DFT results

When the (010) surface of RhAsTe (P21/c) (9.3 Å film) is calculated with DFT (r2SCAN), the computed band gap E<sub>g</sub> is 0.0 eV. When the Cu<sub>2</sub>Co<sub>5</sub>(11-20) surface (R-3m) (6.2 Å slab) is calculated with SevenNet-l3i5 (machine-learned potential), the surface energy σ is 2.5 J/m2. We ran r2SCAN+rVV10 on V2MnBr6 (C2/m) (remark: not the ground state) and found that its mean interlayer distance is 6.174 Å. When AuMn<sub>2</sub>Zr<sub>3</sub> (P4/mmm) is calculated with DFT (r2SCAN), the mean atomic volume is 17 Å³/atom. When the Hg<sub>2</sub>MgS<sub>3</sub>(100) surface (Cmc2<sub>1</sub>) (6.1 Å slab) is calculated with DFT (r2SCAN), the electron affinity χ is 3.9 eV. When the SnZrHf(10-10) surface (P-62m) (6.7 Å slab) is calculated with DFT-PBEsol, the E<sub>vac</sub> − E<sub>F</sub> is 4.0 eV. When substitutional Co on the Si site in reidite (zirconium silicate) (I4<sub>1</sub>/a) (1 out of 4) is calculated with hybrid DFT (HSE06), the a-axis lattice constant is 4.778 Å, the c lattice constant is 10.49 Å, the average of the 4 shortest interatomic distances from the doping site is 1.781 Å and the relative change in mean atomic volume is 2.073 %. We ran TASK on substitutional Cl on the F site (site 3 of 4) in chromium pentafluoride (Pbcm) (1 out of 20) (remark: doubtful) and found that its computed max. energy gap near E<sub>F</sub> is 0.717 eV. When Rh substituting for Ga in GaS (R-3m) (1 in 14) is calculated with hybrid DFT (HSE06), the computed max. energy gap near E<sub>F</sub> is 1.438 eV, the computed energy gap between occupied and unoccupied states is 1.438 eV, the total spin magnetic moment of the cell is 2 Bohr magnetons and the largest on-site spin moment is 1.217 Bohr magnetons. Experiment gives GaS (3-layer polytype, R-3m) a band gap of 2.55 eV (film, room-temperature photoluminescence). We ran DFT (r2SCAN) on ordered Cs<sub>0.2</sub>K<sub>0.8</sub>H (C2/m) and found that its direction-averaged hole mass m<sub>h</sub> (harmonic mean) is 1.666 mₑ. When the RuY<sub>3</sub>Ba(10-10) surface (P6<sub>3</sub>/mmc) (20.2 Å slab) is calculated with HISS, the E<sub>vac</sub> − E<sub>F</sub> is 2.7 eV. When SnTiZr (P-62m) is calculated with DFT (r2SCAN), the density of states within about 0.4 eV of the Fermi energy is 0.689 states/eV per atom. We ran r2SCAN+SOC on the Ag<sub>8</sub>Au(100) surface (I4/mmm) (17.2 Å slab) and found that its E<sub>vac</sub> − E<sub>F</sub> is 4.2 eV. We ran hybrid DFT (HSE06) on Sn<sub>2</sub>Ti<sub>2</sub>Sc<sub>2</sub>N (I4/mmm) and found that its computed band gap E<sub>g</sub> is 0.0 eV. We ran DFT (r2SCAN) on GaTi<sub>2</sub>C (R3m) and found that its a-axis lattice constant is 3.059 Å and its c lattice constant is 20.20 Å. We ran HISS on the (11-20) surface of In3GaTe4 (R-3m) (4.3 Å film) and found that its electron affinity χ is 4.6 eV. We ran DFT-PBEsol on a (010) film of Fe2CoPt3 (about 11 Å thick ({110} on the underlying tetragonal axes)) and found that its a-axis lattice constant is 3.787 Å, its b is 7.416 Å, its mean nearest-neighbour distance is 2.585 Å and its thickness between the outermost atoms is 9.402 Å. We ran HISS on the (10-11) surface of LaCu2P2 (P-3m1) (12.1 Å film) and found that its density of states within about 0.2 eV of the Fermi energy is 0.500 states/eV per atom. When a neutral Ag vacancy in ScAgTe2 (R3m) (28-atom cell) is calculated with DFT (r2SCAN), the computed max. energy gap near E<sub>F</sub> is 0.677 eV and the computed energy gap between occupied and unoccupied states is 0.000 eV. When the Pd<sub>2</sub>Mg<sub>4</sub>Ca(001) surface (P4<sub>2</sub>/mnm) (4.4 Å slab) is calculated with DFT (r2SCAN) (remark: doubtful), the density of states within about 0.2 eV of the Fermi energy is 0.445 states/eV per atom. When Al5NP4 (I-4) is calculated with DFT (r2SCAN), the a-axis lattice constant is 8.266 Å and the c lattice constant is 5.239 Å. When vanadium monoboride (Pnma) is calculated with PET-OMat-S (machine-learned potential), the mean atomic volume is 9 Å³/atom. Measurements on VB (Cmcm) find a volume of 9.16 Å³/atom (295 K, diffraction). When substitutional Y on the In site in a sheet of indium(III) chloride (1 out of 8) is calculated with HSE03, the computed max. energy gap near E<sub>F</sub> is 5.144 eV and the computed energy gap between occupied and unoccupied states is 5.144 eV. We ran r2SCAN+D3(BJ) on the AlIn<sub>2</sub>N<sub>3</sub>(10-10) surface (P-3m1) (13.6 Å slab) and found that its E<sub>vac</sub> − E<sub>F</sub> is 5.1 eV. We ran DFT-PBEsol on As substituting for Bi in Mg3Rh3Bi (R-3m) (1 in 4) and found that its substitution energy is -0.7 eV. We ran SevenNet-l3i5 (machine-learned potential) on the CuCo<sub>4</sub>Sc<sub>5</sub>(110) surface (P4/mmm) (8.7 Å slab) and found that its surface energy σ is 1.0 J/m2. When Ni<sub>4</sub>Rh (I4/mmm) is calculated with r2SCAN+rVV10, the net magnetic moment μ is 0.8 μB per atom. We ran HSEsol on the Sn<sub>2</sub>Cu(111) surface (Fm-3m) (14.8 Å slab) and found that its E<sub>vac</sub> − E<sub>F</sub> is 4.2 eV. When Cu<sub>2</sub>PtAgIr<sub>8</sub> (Imm2) is calculated with PET-OMat-S (machine-learned potential), the K<sub>0</sub> is 258 GPa. We ran DFT (r2SCAN) on PbPd<sub>2</sub>Sc<sub>2</sub> (P4/mbm) and found that its density of states within about 0.4 eV of the Fermi energy is 0.526 states/eV per atom. When the ZrCuP<sub>2</sub>(100) surface (P4/nmm) (7.1 Å slab) is calculated with DFT (r2SCAN), the mean nearest-neighbour distance is 2.437 Å, the distance between the top and bottom atomic planes of the slab is 5.565 Å and the shortest interatomic distance is 2.283 Å. When the AlGaInP<sub>3</sub>(010) surface (Cc) (17.8 Å slab) is calculated with hybrid DFT (HSE06), the computed E<sub>g</sub>^dir is 2.382 eV.